First-principles data

Task: estimate the HSE06 hybrid DFT result for sphene (calcium titanium silicate) (C2/c).
Answer: B0 136 GPa
Measurements on CaTiSiO5 (C2/c) find a bulk modulus of 131.4 GPa (titanite A2/a, isothermal, high-pressure A2/a phase, fit to data above 3.6 GPa, K' fixed at 4, high-pressure X-ray diffraction).

Task: estimate the r2SCAN, Reuss's bound at 300 K result for wolframite indium tantalate.
Answer: B0 185 GPa
Experimentally, InTaO4 (P2/c) has a bulk modulus of 179 GPa (powder, X-ray diffraction under pressure).